Calculated properties

formula  space group  case  functional  remark  result  observed
cubic perovskite LaScO3  -  -  PBEsol  -  ρ_calc 5.888 g/cc; average nearest-neighbor distance 2.181 Å; a 4.029 Å; mean Sc-site bond distance (CN = 6) 2.014 Å  LaScO3 (perovskite, Pnma): density 5.786 g/cm³ (from unit-cell volume)
scandium niobium oxide ScNbO4  P-4m2, tetragonal  pressurized to 2 GPa  GW (G0W0 from PBE)  -  calculated E_gap 2.9 eV  ScNbO4 (monoclinic wolframite-type, P2/c) at ambient pressure: band gap 4.8 eV (powder, UV-vis diffuse reflectance)
Ag  Im-3m  -  PBEsol  doubtful  average DOS within approximately ±0.2 eV of the Fermi level 0.283 states/eV per atom  -
CdZn3O4  P3m1  -1.5% biaxial strain in the (0001) plane  HSE06@PBE  -  calculated E_gap 1.7 eV  CdZn3O4 (alloy, P63mc): band gap 2.46 eV (film, near-band-edge luminescence)
HfNb2CN2  P3m1, trigonal  +2% (11-20) biaxial strain  PBEsol  -  average DOS within approximately ±0.2 eV of the Fermi level 0.426 states/eV per atom; strain energy per atom 14.66 meV per atom; average of the two in-plane principal stresses (tension taken as positive) 10.40 GPa  -
Pb3CdSe4  C2/m  -1.5% biaxial strain in the (100) plane  PBEsol  -  calculated E_gap 0.5 eV  -
gadolinium yttrium platinum antimonide GdYPt2Sb2  R3m, rhombohedral  -  HSE06  -  largest local magnetic moment (spin contribution) 6.901 μ_B  -
Cs2FCl  R-3m  -  LDA  -  calculated direct band gap 4.580 eV  -
La5Re3CoO16  P-1  -  PBE+U  -  largest local magnetic moment (spin contribution) 2.640 μ_B  -
gallium aluminum oxide GaAl3O6  R3, rhombohedral  under biaxial strain of +2.4% in the (0001) plane, other dimensions fixed  PBE  -  electron effective mass m* 0.34 mₑ  -
δ-FeSe  -  +0.75% (0001) biaxial strain  PET-OMat-S (machine-learned potential)  -  strain energy per atom 0.942 meV per atom; average of the two in-plane principal stresses (tension taken as positive) 1.229 GPa  -
cobalt silicide CoSi2  P6/mmm, hexagonal  pressurized to 4 GPa  r²SCAN  -  calculated E_gap 0.0 eV  -
Li2GeO3  Cmc2_1, orthorhombic  -  r²SCAN  -  calculated direct band gap 4.484 eV  optical gap 6.0 eV
tungsten molybdenum nitride WMo7N8  Cm, monoclinic  -  PBE  -  shortest W–neighbor distance in the first coordination shell 2.173 Å; maximum first-shell W–neighbour separation r_max 2.184 Å  -
TaNbAsBi  Imm2, orthorhombic  pressurized to 7.5 GPa  PBE  -  average DOS within approximately ±0.2 eV of the Fermi level 0.259 states/eV per atom; mean Fermi speed 4.132 10⁵ m/s  -
hafnium zirconium niobium oxide HfZr2NbO8  Amm2, orthorhombic  -  SevenNet-l3i5 (machine-learned potential)  -  bulk modulus 162 GPa  -
Mg-Y-Ni-Ag compound MgY2NiAg  Cmmm, orthorhombic  +1.5% (100) biaxial strain  PBEsol  doubtful  average DOS within approximately ±0.2 eV of the Fermi level 0.747 states/eV per atom  -
RuO2  P42/mnm  -  PBEsol  -  a 4.466 Å; lattice parameter c 3.094 Å; ρ_calc 7.161 g/cc; average nearest-neighbor distance 1.933 Å  a = 4.492, c = 3.107 Å (rutile, Guinier X-ray diffraction), density 7.05 g/cm³ (tetragonal, 298 K)
W-Pt-Ni compound WPtNi  Imm2, orthorhombic  +2.4% [001]/[100] shear strain  SevenNet-0 (machine-learned potential)  -  strain energy per atom 0.566 meV per atom; shear stress 0.562 GPa  -
Ge2Ga2Te5  P-3m1  +2.4% biaxial strain in the (0001) plane  rev-vdW-DF2  doubtful  average DOS within approximately ±0.2 eV of the Fermi level 0.397 states/eV per atom; strain energy per atom 6.557 meV per atom  -
cadmium zinc telluride CdZnTe2  R3m, rhombohedral  +2% (0001) biaxial strain  PBE+rVV10L  -  electron effective mass m* 0.06 mₑ  -
Zn4HgS5  I-4m2  -  LDA  -  mean atomic volume 20 Å^3/atom  -
β-AgVO3  Cm, monoclinic  -  PBE+U  -  total magnetic moment per atom 0.0 μB/atom  -
In4As3P  P-43m  -  r²SCAN  -  calculated E_gap 0.3 eV  -
Li4OS  P-43m, cubic  -  PBE  without LO-TO splitting  highest-frequency Γ mode without LO–TO splitting 697 1/cm  -
indium gallium aluminum oxide In2GaAlO6  P-6m2, hexagonal  -  PBEsol  -  average high-frequency dielectric constant 4.390  -
lead tin titanium oxide PbSnTi2O6  P4/mmm, tetragonal  cell parameters taken from PbSnZr2O6  revTPSS  -  calculated direct band gap 1.506 eV  -
AgCrS2  R-3m  -  PET-OMat-S (machine-learned potential)  -  ΔHf -0.5 eV/atom  -
Cu3PS4  Pmc2_1, orthorhombic  -  PBE+D3  -  average DOS within approximately ±0.4 eV of the Fermi level 0.466 states/eV per atom  -
hafnium tungsten molybdenum nitride HfW2Mo3N6  P-3m1, trigonal  -  PBE  -  average DOS within approximately ±0.4 eV of the Fermi level 0.395 states/eV per atom  -
fluorite-type NiSi2  -  -  GFN1-xTB (tight binding)  without LO-TO splitting  highest-frequency Γ mode without LO–TO splitting 185 1/cm  -
Te2GeO6  P2_1/c, monoclinic  +3% uniaxial deformation along [001], cell otherwise fixed  PBE0@PBE  -  calculated direct band gap 6.198 eV  -